DFT results

Within DFT (PBE), ordered Mg0.5Zn0.5O (Pmn21) is found to have a volume of 13 Å³ per atom.
TiCoCu2 (Pmmm) was studied in DFT (PBE), where its volume equals 13 Å³ per atom.
Within DFT (PBEsol), Mo3P (I-42m) (+0.8% uniaxial strain along [100]) is found to have a volume of 14 Å³ per atom. In experiments on unstrained Mo3P (I-42m), the volume is 14.46 Å³/atom (173 K, diffraction).
Within r2SCAN meta-GGA, ordered Hf0.5Zr0.5 (P-6m2) (+2% (0001) biaxial strain) is found to have a volume of 23 Å³ per atom.